First-principles data

Crystal; Space group; System; expt.; Method; Remark; Result
A15 AuNb3; -; -; volume = 17.66 Å³/atom (diffraction); DFT-PBEsol; -; volume per atom 17 A^3/atom
rutile iridium oxide; -; -; volume = 10.68 Å³/atom (diffraction); DFT-r2SCAN; -; volume per atom 11 A^3/atom
ZnBeS2; P3m1; +3% biaxial strain parallel to (0001); -; PET-MAD-S 1.6 (machine-learned potential); -; "strain energy per atom 16.31 meV per atom; mean in-plane normal stress in the tension-positive convention 4.871 GPa"
rock-salt scandium nitride; -; -; a = 4.502 Å (rocksalt), density = 4.2 g/cm³; DFT-PBEsol; -; "unit cell dimension a 4.472 Å; crystal density 4.378 g/cc; ⟨dNN⟩ 2.236 Å; mean interatomic distance between nitrogen and its 6 nearest neighbouring atoms 2.236 Å"
GaAs (gallium arsenide); -; (111)-plane biaxial strain: +3%, cell clamped out of plane; unstrained GaAs (zincblende, F-43m): band gap = 1.4 eV; GW (G0W0@PBE); doubtful: the gap is so narrow that the bands may be crossed or inverted; calculated Eg (direct) 0.202 eV
Al5RhMoW; P4/mmm; -; -; PET-OMat-S (machine-learned potential); -; volume per atom 15 A^3/atom
AlB2N2P; P3m1; -; -; BLYP; doubtful; orientationally averaged effective hole mass (harmonic average) 0.407 m_0
HfZrCN; P3m1; -; -; DFT-r2SCAN; -; "electronic DOS in a window of about ±0.2 eV centered on the Fermi energy 0.287 states/eV per atom; mean Fermi speed 5.530 10⁵ m/s"
InBN2; P-4m2; -3% biaxial strain in the (001) plane, other dimensions held; -; PET-OMat-S (machine-learned potential); -; "strain energy per atom 26.27 meV per atom; mean in-plane normal stress in the tension-positive convention -14.72 GPa"
Al2InN3; I-4m2; -3% biaxial strain parallel to (001); -; optB88-vdW; -; electron effective mass 0.22 m_0
AlGaInP3; Imm2; -; -; PET-OMAD-S (machine-learned potential); without LO-TO splitting; highest optical phonon frequency at Γ 422 cm-1
LiOsO3 (lithium osmate); R3c; constrained to the LiNbO3 lattice; -; DFT-PBEsol; -; "⟨dNN⟩ 1.976 Å; average of the 6 shortest interatomic distances from the Os site 1.973 Å"
Li3Si; Pm-3m; -; -; DFT-PBEsol; -; "crystal density 1.357 g/cc; ⟨dNN⟩ 2.766 Å; unit cell dimension a 3.911 Å; average of the 12 shortest interatomic distances from the Li site 2.766 Å"
Zr2Si; I4/mcm; -; volume = 19.29 Å³/atom (diffraction); MACE-MPA-0 (machine-learned potential); -; volume per atom 19 A^3/atom
NbTi2C2N; I4mm; -; -; PET-OMat-S (machine-learned potential); -; volume per atom 10 A^3/atom
La2O2Se; P-3m1; -; -; DFT-PBEsol; without LO-TO splitting; highest optical phonon frequency at Γ 387 cm-1